First-principles data

compound  symmetry  system  method  result  observed
tantalum(IV) sulfide  R-3m  2D slab, 4 layers  DFT (LDA)  workfunction 5.32 eV  TaS2 (P63/mmc): work function 5.6 eV
gallium aluminum indium nitride (GaAlInN3)  P3m1  (11-20) face, 9.1 Å film  DFT-PBEsol  E_surf 1.68 J/m²  -
zirconium molybdenum nitride (ZrMoN2)  P-6m2  (11-20) face, 6.0 Å film  DFT-PBE  density of states within about 0.2 eV of the Fermi energy 0.885 states/eV per atom  -
SrHfCu10  P6/mmm  neutral Cu vacancy (site 3 of 3), 36-atom cell  DFT-r2SCAN  average outward displacement of the defect's nearest neighbors 0.086 Å; maximum atomic displacement in the host lattice 0.304 Å  -